DFT results

Formula & Symmetry & experiment & Functional & Remark & Result \\
\hline
SrMg$_2$Rh & R3m, #160 & - & r2SCAN meta-GGA & - & resistivity from phonons at 300 K (in the basal plane) 17.64 μΩ cm; resistivity from phonons at 300 K (along c) 40.18 μΩ cm; electron-phonon coupling constant λ 0.293; electrons' mean free path at 300 K 9.871 nm \\
CdHg$_4$Se$_5$ & I$\bar{4}$m2, #119 & - & DFT (PBEsol) & - & volume 28.7 Å³/atom \\
hexagonal Li3P & P63/mmc & volume = 14.63 Å³/atom (167 K, diffraction) & r2SCAN meta-GGA & - & volume 14.5 Å³/atom \\
Mg$_2$Sc$_6$N & Fm$\bar{3}$m, #225 & - & DFT (PBEsol) & doubtful: the average over energy may be far from the value at the Fermi level itself, and can even change the other way & density of states within about 0.2 eV of the Fermi level 1.130 states/eV per atom \\
CdSc$_2$InN & P4/mmm, #123 & - & HSE06 hybrid DFT & - & lowest optical phonon at the zone centre (negative if imaginary) 73.02 cm⁻¹ \\
BeInAlSeS$_3$ & P1, #1 & - & DFT (PBEsol) & - & static dielectric constant 9.3 \\
Rb2ZnCl4 & I4/mmm & - & PET-MAD-S 1.6 (machine-learned potential) & - & elastic constant C44 8.09 GPa; Poisson's ratio (Hill average) 0.289; longitudinal speed of sound in a polycrystal 3.491 km/s; transverse speed of sound in a polycrystal 1.902 km/s; elastic Debye temperature 207.3 K \\
PbBi$_2$TiO$_6$ & R3, #146 & - & DFT (PBEsol) & without LO-TO splitting & highest zone-center phonon frequency 605 cm-1 \\
CrMoPt8 & P4/m & - & PET-OMat-S (machine-learned potential) & - & bulk modulus 225 GPa \\
La3SbBiAs & C2/c & - & HISS & - & computed band gap 0.00 eV \\
Ni$_3$Zn & Pm$\bar{3}$m, #221 & - & PBEsol+SOC & - & net magnetic moment 0.31 μB/atom \\
L12 PdCu$_3$ & Pm$\bar{3}$m, #221 & - & DFT (PBEsol) & - & electron-phonon coupling constant λ 0.115; electrons' mean free path at 300 K 32.57 nm \\
Rb2HfCl2Br4 & C2/m & - & DFT (PBEsol) & doubtful & mean electron effective mass 1.35 m_e \\
WAlSe$_4$ & Cmmm, #65 & - & HSE03 & - & density of states within about 0.2 eV of the Fermi level 0.545 states/eV per atom \\
In$_4$AlSb$_4$As & Imm2, #44 & - & MGGAC & - & computed band gap 1.13 eV \\
tetragonal Rb4OBrI & I4mm & - & SevenNet-0 (machine-learned potential) & - & elastic constant C11 24.95 GPa; elastic constant C12 6.58 GPa; elastic constant C13 7.80 GPa; elastic constant C33 23.26 GPa; elastic constant C44 0.22 GPa \\